At the r²SCAN level, the v_Al^{0} defect in cubic NbRu2Al [Fm-3m, #225] (32-atom cell) shows a mean outward NN displacement Δr around the defect of 0.005 angstrom and a max. displacement of host atoms of 0.038 angstrom.
According to r²SCAN, the (001) surface of AlTaO4 [P2/c] (7.3 Å film) has a calculated bandgap energy of 3.43 eV.
At the r²SCAN level, the Se_Te^{0} defect (next to 2 Cd and 4 Mg) in orthorhombic Mg2Cd2SeTe3 [Pmmm, #47] (32-atom cell, from the pure elements) shows an E_form of -0.51 eV.
According to LDA, the v_Al^{0} defect in wurtzite AlN [P63mc, #186] (36-atom cell, Al-rich) (remark: doubtful: it includes the strain energy of another functional's geometry) has an E_form of 9.94 eV.
According to PBEsol, the Mo_P^{0} defect in hexagonal NiMoP2 [P63/mmc, #194] (32-atom cell) has an average DOS within approximately ±0.4 eV of the Fermi level of 0.373 states/eV per atom.
According to SevenNet-0 (machine-learned potential), a sheet of Pt2SeSTe2 (remark: doubtful: the cell and its end members may not have kept one structure) has an alloy formation energy referenced to the corresponding PtSeTe and PtSTe sheets of 4.241 meV/atom.
At the PBE+D4 level, monoclinic BiSbTe3 [P2/m, #10] shows a volume per atom of 33.0 A^3/atom.
At the PBEsol level, Fe substituting for Rh in RhCuAl2 [P4/mmm] (12.5% Fe) shows an average DOS within approximately ±0.4 eV of the Fermi level of 0.357 states/eV per atom.
At the PBE+D4 level, a sheet of Bi4SSe3Te2 [C2/m] (2 layers) shows a VBM depth below vacuum of 5.06 eV.
At the PBEsol level, the (11-20) surface of LaYO3 [P3m1] (5.7 Å film) shows an electron affinity (EA) of 1.32 eV.
According to PBEsol, the (11-20) surface of ZnSiN2 [P3m1] (10.7 Å film) has a VBM depth below vacuum of 5.05 eV.
At the HSEsol level, the (010) facet of monoclinic ordered MgSe0.25Te0.75 [Cm, #8] (11.3 Å film) shows a VBM depth below vacuum of 6.47 eV.
At the r²SCAN level, the O_i^{0} defect in 2H-TaSe2 [P63/mmc, #194] (24-atom cell) shows an average DOS within approximately ±0.4 eV of the Fermi level of 0.405 states/eV per atom.
According to PBE, the (100) surface of CoNiSi2 [P21] (13.4 Å film) has an E_surf of 1.79 J/m^2.
At the SCAN level, the C_N defect (site 3 of 4) in trigonal ordered In0.25Ga0.75N [P3m1, #156] (25% C) shows a calculated HOMO-LUMO gap of 0.000 eV.
According to PBEsol, the (111) facet of L12 LaPd3 (4.8 Å film) has a workfunction of 3.44 eV.
At the PBEsol level, the (001) facet of cubic WAl12 [Im-3, #204] (7.5 Å film) shows a workfunction of 4.11 eV.
According to PBEsol, the Sn_Mg defect in cubic Sc6MgCdC2 [Fm-3m, #225] (1 in 4) has a substitutional energy of -3.11 eV.
At the r²SCAN+D3(BJ)-ATM level, triclinic ZrGe2Si3O12 [P1, #1] shows an electron band mass of 0.59 m_0.
At the PBE0@PBE level, a (001) film of AgCl (about 11 Å thick, with K for the outermost Ag) shows an electron affinity (EA) of 0.78 eV.
According to PBEsol, the (100) surface of SiSn [Pmm2] (10.5 Å film, hydrogen-capped) has a VBM depth below vacuum of 4.47 eV.
At the PBE+D4 level, the (100) facet of orthorhombic CsSrBr3 [Pnma, #62] (8.4 Å film) shows a VBM depth below vacuum of 6.50 eV.
According to r²SCAN, N substituting for O in rutile SnO2 [P42/mnm] (1 in 32) has an a-axis lattice constant of 4.769 angstrom, a c-axis lattice parameter of 3.204 angstrom, a mean dopant–neighbour distance over the 3 closest atoms of 2.109 angstrom and a lattice volume change on a per-atom basis of 0.516 %.
At the rev-vdW-DF2 level, orthorhombic Al2In2Sb3N [Cmm2, #35] shows an enthalpy of mixing ΔH_mix from the P-43m end members In4Sb3N and Al4Sb3N of -20.24 meV/atom.
At the LDA level, rock-salt PbSe [Fm-3m] shows an isotropic shear modulus μ (Hill approximation) of 33.79 GPa, an E_VRH of 85.23 GPa, a C11 of 151.5 GPa, a C12 of 13.51 GPa, a C44 of 20.02 GPa and a polycrystalline Poisson's ratio ν (Hill average) of 0.261. Experiment gives it a shear modulus of 25.9 GPa (clausthalite), a Young's modulus of 64.8 GPa, a C11 of 124 GPa (cubic), a C12 of 19.3 GPa (300 K), a C44 of 16.42 GPa (rock salt, 195.8 K) and a Poisson's ratio of 0.28.
According to r²SCAN+rVV10, the P_B defect in tetragonal Ni2B [I4/mcm, #140] (1 in 8) has an average DOS within approximately ±0.4 eV of the Fermi level of 0.595 states/eV per atom.
At the MACE-MPA-0 (machine-learned potential) level, orthorhombic TiO2 [Pnma, #62] (remark: doubtful) shows a volume per atom of 17.3 A^3/atom. In experiments on TiO2 (P42/mnm), the volume is 10.41 Å³/atom (diffraction).
At the PBE+D4 level, the Mg_i^{0} defect in orthorhombic ordered Mg0.25Cd0.75S [Amm2, #38] (32-atom cell, from the pure elements) (remark: doubtful: it includes the strain energy of another functional's geometry) shows an E_form of 1.20 eV.
According to PBEsol, the (11-20) surface of NaYbS2 [R-3m] (5.8 Å film) has an E_surf of 1.04 J/m^2.
At the PBE+D4 level, the v_Cu^{0} defect in chalcopyrite CuGaSe2 (32-atom cell) shows a calculated largest spacing between adjacent energy levels near the Fermi level of 0.350 eV and a calculated HOMO-LUMO gap of 0.000 eV. As measured, undoped CuGaSe2 (chalcopyrite, I-42d) has a band gap of 1.7 eV (298 K).
According to PBEsol, monoclinic RhCo [C2/m, #12] has a net magnetization of 1.07 μB per atom.
According to LDA, RuPt3 [Imm2] has an average DOS within approximately ±0.4 eV of the Fermi level of 1.477 states/eV per atom.